compound	symmetry	system	theory	remark	result	expt.
O4 Si1 Ti1	P321	-	DFT (PBEsol)	-	volume per atom 19.0 Å^3/atom	-
In1 N6 Sc5	Cmmm	neutral Sc vacancy (VSc) (site 3 of 3), supercell size: 24 atoms	RPBE	doubtful: the moment doesn't fit the electron count, so bands are partly filled on this k-mesh	net magnetic moment of the simulation cell (spin only) 0.704 μ_B; largest on-site spin moment 0.141 μ_B	-
orthorhombic PtSi	Pnma	(001) surface, 6.0 Å film	WC	-	work function 4.72 eV	PtSi (Pnma): work function 4.97 eV
In3 La1	Pm-3m	neutral La antisite on the In site (LaIn), supercell size: 32 atoms	r2SCAN meta-GGA	-	DOS within ~0.4 eV of EF 0.457 states/eV per atom	-
In1 O4 Sc1 Zn1	R3m	Pb atom occupying a Sc lattice site (PbSc), 1 of 4 replaced	HSE06 hybrid DFT	doubtful: the moment doesn't fit the electron count, so bands are partly filled on this k-mesh	calculated largest energy gap near the Fermi level 1.254 eV; calculated electronic gap between occupied and empty levels 0.000 eV; net magnetic moment of the simulation cell (spin only) 0.743 μ_B; largest on-site spin moment 0.152 μ_B	-
ordered InP0.5Sb0.5	-	(11-20) film, with a thickness of about 8 Å, orientation given in the ordered crystal's own axes	DFT (PBE)	-	DOS within ~0.2 eV of EF 0.390 states/eV per atom	-
Ba5 P4	Pnma	(001) face, film thickness 8.4 Å	HSE06 hybrid DFT	-	calculated Eg 1.24 eV	-
C6 Si5 Sn1	Cm	-	DFT (PBEsol)	-	average distance between C and its 4 nearest neighbours 1.941 Å	-
In3GaSe4	P3m1	Sn substituting for Ga, 1 in 4	optB88-vdW	doubtful: the moment doesn't fit the electron count, so bands are partly filled on this k-mesh	net magnetic moment of the simulation cell (spin only) 0.555 μ_B; largest on-site spin moment 0.118 μ_B	-
Ga4Se3S	P3m1	-	PBEsol+D3(BJ)	-	calculated largest energy gap near the Fermi level 0.846 eV; calculated electronic gap between occupied and empty levels 0.846 eV	-
Sb2 Sr1 Zn2	P-3m1	(11-20) face, film thickness 6.7 Å	AM05	-	E_vac − E_CBM 2.92 eV	-
ordered Hf0.5Ti0.5S2	P3m1	In atom occupying a Ti lattice site (InTi), 1 of 4 replaced	r2SCAN+D3(BJ)	doubtful	net magnetic moment of the simulation cell (spin only) 0.438 μ_B; largest on-site spin moment 0.035 μ_B	-
Bi3SbTe6	Pm	sheet, 1 layer	HSE06 hybrid DFT	-	calculated Eg 1.35 eV	-
ilmenite-type LiNbO3	-	neutral O vacancy (VO), supercell size: 40 atoms	PBE0@PBE	-	calculated largest energy gap near the Fermi level 3.748 eV; calculated electronic gap between occupied and empty levels 2.628 eV	undoped LiNbO3 (R3c): optical gap 3.78 eV
Ge3 Si8 Sn1	P3m1	neutral Ge vacancy (VGe) (site 2 of 3), 36-atom simulation cell, with respect to the elemental phases	MACE-MPA-0 (machine-learned potential)	-	energy of formation 2.72 eV	-
ordered GaAs0.5Sb0.5	P3m1	(11-20) face, film thickness 6.3 Å	vdW-DF2	doubtful: it includes the strain energy of another functional's geometry	E_surf 0.36 J m-2	-
Al2 In1 N3	-	(11-20) film, with a thickness of about 10 Å, orientation given in the ordered crystal's own axes	HSE06@PBE	-	calculated minimum vertical band gap 2.157 eV	-
Ag3 Cu1 Sn2	Immm	(010) face, film thickness 6.3 Å	r2SCAN meta-GGA	-	work function 4.28 eV	-
Ag1 Ba2 Sb1	Fm-3m	(110) face, film thickness 11.6 Å	HSE06@PBE	-	calculated Eg 0.45 eV	-
ordered RhSi0.5Ge0.5	Pmc21	(010) face, film thickness 12.9 Å	DFT (PBEsol)	-	E_surf 2.42 J m-2	-
wurtzite Si0.5Ge0.5	P63mc	-	DFT-LDA	-	volume per atom 21.1 Å^3/atom	-
WMoS2Te2	P3m1	-	PW91	-	calculated largest energy gap near the Fermi level 0.419 eV; calculated electronic gap between occupied and empty levels 0.419 eV	-
Sb2SSeTe	R3m	sheet, 2 layers	HSE06 hybrid DFT	doubtful	valence band maximum below the vacuum level 6.13 eV	-
PdAuSn8	C222	-	DFT (PBEsol)	-	enthalpy of formation -0.21 eV per atom	-
ordered Mg0.5Zn0.5O	P4/mmm	In atom occupying a Mg lattice site (InMg), 1 of 8 replaced	optB86b-vdW	doubtful: it includes the strain energy of another functional's geometry	energy of substitution 4.60 eV	-
half-Heusler ScNiSb	-	-	r2SCAN meta-GGA	-	calculated Eg 0.37 eV	band gap 0.38 eV (Arrhenius fit of resistivity)
O3-NaCoO2	-	neutral interstitial H atom (H_{i}), supercell size: 28 atoms	DFT (PBEsol)	-	net magnetic moment of the simulation cell (spin only) 1 μ_B; largest on-site spin moment 0.817 μ_B	-
Sn3GeSi2	Imm2	(010) surface, 4.3 Å film, hydrogen-capped	DFT (PBE)	-	E_vac − E_CBM 3.90 eV	-
epsilon-InSe	-	-	HSE06@PBE	-	calculated Eg 0.89 eV	band gap 1.31 eV (4 K, near-band-edge photoluminescence peak)
Fe1 K1 Se2	C2	neutral K vacancy (VK), 32-atom simulation cell, with respect to the elemental phases	r2SCAN meta-GGA	-	energy of formation 3.29 eV	-
Fe3 Ni1 P2	Pmn21	(100) face, film thickness 7.0 Å	DFT (PBEsol)	-	work function 4.80 eV	-
CsNiCl3-type CsCdBr3	-	In atom occupying a Cd lattice site (InCd), 1 of 6 replaced	WC	-	net magnetic moment of the simulation cell (spin only) 1 μ_B; largest on-site spin moment 0.527 μ_B	-